Calculations on a two-dimensional structure of ordered Sn0.5Ge0.5Se2 (space group P2/m) (1L nanosheet) with rev-vdW-DF2 yield an E_vac − E_CBM of 5.75 eV.
With rev-vdW-DF2, we obtain for a two-dimensional structure of Mo1 Se1 Te1 (space group Cm) (number of layers: 2) (remark: doubtful) an E_vac − E_CBM of 4.36 eV.
Calculations on a sheet of W2Se3S (space group Cm) (1 layer) with PBE+D3(BJ) (remark: doubtful) yield an E_vac − E_CBM of 3.67 eV.
Calculations on a two-dimensional structure of Ge2 S5 Sc2 (space group P-3m1) (1L nanosheet) with optB88-vdW yield an E_vac − E_CBM of 5.10 eV.
With PBEsol, we obtain for the (11-20) surface of Al2PSb (space group P3m1) (6.1 Å film) an E_vac − E_CBM of 4.64 eV.
With HSEsol, we obtain for the gamma-CuCl (110) surface (9.6 Å thick) (remark: doubtful: the cells may differ in a second way, such as a distortion that only some of them made, so their differences needn't come from the stated change) an E_vac − E_CBM of 3.90 eV.
With LAK, we obtain for a sheet of Sb2SSeTe (space group R3m) (2 layers) (remark: doubtful) an E_vac − E_CBM of 4.33 eV.
With PBE, we obtain for the (11-20) surface of InGaAlP3 (space group P3m1) (6.0 Å film) an E_vac − E_CBM of 4.81 eV.
With PBE, we obtain for the C2 Pd1 Rb2 (11-20) surface (space group P-3m1) (8.0 Å thick) an E_vac − E_CBM of 1.30 eV.
Calculations on the Ge4 Si1 Sn1 (010) surface (space group Imm2) (film thickness: 6.2 Å, termination: H) with PBE yield an E_vac − E_CBM of 3.48 eV.
Calculations on the N5 Sc4 Y1 (010) surface (space group Immm) (4.6 Å thick) with PBE yield an E_vac − E_CBM of 2.68 eV.
With HSE06@PBE, we obtain for a two-dimensional structure of CdI2-type HfS2 (1L nanosheet) an E_vac − E_CBM of 4.75 eV.
In experiments on SiO2 (amorphous), the electron affinity is 0.9 eV (298 K). Calculations on the (001) surface of stishovite (SiO2) (space group P42/mnm) (4.0 Å film) with RPBE yield an E_vac − E_CBM of 4.95 eV.
Calculations on the (001) surface plane of niningerite (MgS) (10.4 Å thick) with r2SCAN yield an E_vac − E_CBM of 2.24 eV.
With PBEsol, we obtain for the (100) surface of LaBiOSe2 (space group P4/nmm) (4.1 Å film) an E_vac − E_CBM of 4.32 eV.
Calculations on the ordered Sc0.5Ga0.5N (11-20) surface (space group P3m1) (6.7 Å thick) with PBEsol yield an E_vac − E_CBM of 2.47 eV.
Calculations on the Bi2 O2 Se1 (101) surface (space group I4/mmm) (3.7 Å thick) with LAK yield an E_vac − E_CBM of 3.26 eV.
Experimentally, Zn0.8Mg0.2O (P63mc) has an electron affinity of 3.7 eV (film, UPS and UV-vis Tauc gap). With r2SCAN, we obtain for the (110) surface of MgZn4O5 (space group I4/mmm) (4.3 Å film) an E_vac − E_CBM of 3.48 eV.
With LDA, we obtain for the (001) surface of scheelite-type SrMoO4 (space group I41/a) (6.1 Å film) an E_vac − E_CBM of 3.42 eV.
Calculations on the 3C-SiC (110) surface (space group F-43m) (film thickness: 20.1 Å, termination: H) with HSE06@PBE yield an E_vac − E_CBM of 3.18 eV.
Calculations on the zircon-type BiVO4 (110) surface (10.5 Å thick) with BLYP yield an E_vac − E_CBM of 4.97 eV.
Calculations on the Al3 O6 Sc1 (10-10) surface (space group P-3m1) (5.4 Å thick) with PBEsol yield an E_vac − E_CBM of 3.53 eV.
With LDA, we obtain for the In2 N1 P1 (11-20) surface (space group P3m1) (7.8 Å thick) an E_vac − E_CBM of 4.92 eV.
Experimentally, SnO (P4/nmm) has an electron affinity of 3.8 eV (printed film about 4 nm thick, UPS). Calculations on a sheet of α-SnO (space group P4/nmm) (5 layers) with PBE+D3 yield an E_vac − E_CBM of 3.79 eV.
With r2SCAN, we obtain for the wurtzite AlP (11-20) surface (11.7 Å thick) an E_vac − E_CBM of 3.84 eV.
Calculations on a two-dimensional structure of ordered In0.5Ga0.5S (space group P-3m1) (number of layers: 4) with PBE+D3 yield an E_vac − E_CBM of 4.59 eV.
With PBEsol, we obtain for the Cu1 Li1 S2 (100) surface (space group Pnnm) (8.8 Å thick) an E_vac − E_CBM of 5.16 eV.
With PBE+D3(BJ), we obtain for the Al1 Ga2 Li3 O6 (010) surface (space group C2/m) (13.0 Å thick) an E_vac − E_CBM of 2.92 eV.
Calculations on the Cd1 Hg1 S4 Zn2 (11-20) surface (space group P3m1) (9.8 Å thick) with PBE yield an E_vac − E_CBM of 4.17 eV.
Calculations on the (010) surface of Ga2AlPAs2 (space group Imm2) (11.9 Å film) with LDA yield an E_vac − E_CBM of 4.33 eV.
Calculations on the (0001) surface of hexagonal diamond Si (space group P63/mmc) (15.9 Å film, hydrogen-capped) with PBE yield an E_vac − E_CBM of 3.85 eV.
With PBE, we obtain for the (001) surface of ZrTiO4 (space group P2/c) (10.3 Å film) an E_vac − E_CBM of 3.86 eV.